Computed values

When Sc2InAlN4 (R-3m) is calculated with PET-OMAD-S (machine-learned potential), the average volume per atom is 10.8 Å³/atom.

When zinc-blende CdTe (F-43m) is calculated with PET-OMAD-S (machine-learned potential), the average volume per atom is 34.3 Å³/atom. When it is measured, the volume is 34.01 Å³/atom (diffraction).

We ran r²SCAN on zincblende Sn0.5Ge0.5 ((001) biaxial strain, ε = +3%) and found that its average volume per atom is 29.7 Å³/atom.

We ran PET-MAD-S 1.6 (machine-learned potential) on AlB2-type TaB2 (P6/mmm) and found that its average volume per atom is 9.1 Å³/atom. Experimentally, TaB2 (P6/mmm) has a volume of 8.90 Å³/atom (diffraction).

When BaAu2 (#191) is calculated with PW91, the average volume per atom is 28.5 Å³/atom. Measurements on BaAu2 (P6/mmm) find a volume of 27.44 Å³/atom (diffraction).

When zincblende cadmium(II) sulfide (#216) is calculated with GGA-PBE, the average volume per atom is 26.5 Å³/atom. In experiments on CdS (F-43m), the volume is 24.81 Å³/atom (diffraction).

We ran GGA-PBEsol on YAlN2 (P3m1) (+1% biaxial strain in the (0001) plane) and found that its average volume per atom is 14.2 Å³/atom.

We ran GGA-PBEsol on CsO3Br (#160) and found that its average volume per atom is 19.7 Å³/atom.